Formula, Symmetry, System, Theory, Remark, Result, expt.
SnSi4C3Ge2, P3m1, -, PBEsol, -, DOS within ~0.2 eV of EF 0.142 states/eV per atom, -
Zr2HfO6, C2, -2% [001] uniaxial strain, PW91, -, theoretical VBM–CBM gap 4.60 eV, -
tetragonal barium metatitanate, P4mm, P = 4 GPa, PBE, -, theoretical VBM–CBM gap 1.91 eV, BaTiO3 (P4mm): band gap 3.3 eV (n-type)
Co3Fe, P-6m2, -, r²SCAN, doubtful: it includes the strain energy of another functional's geometry, formation energy per atom 0.02 eV atom⁻¹, -
GeSiO4, Cmmm, +1% [001] uniaxial strain, PET-OMat-S (machine-learned potential), -, lowest zone-centre optic mode frequency (negative when imaginary) 155.1 1/cm, -
Al4As3Sb, R3m, P = 2 GPa, PBE, -, average volume per atom 24.4 A^3/atom, -
hexagonal close-packed palladium, -, -, r²SCAN, doubtful, total DOS at the Fermi energy 2.282 states/eV per atom, -
rutile (titanium(IV) oxide), -, ε_biax = +1% in the (001) plane, PET-MAD-S 1.6 (machine-learned potential), -, average volume per atom 10.5 A^3/atom, "unstrained TiO2 (P42/mnm): volume 10.39 Å³/atom (300 K, diffraction)"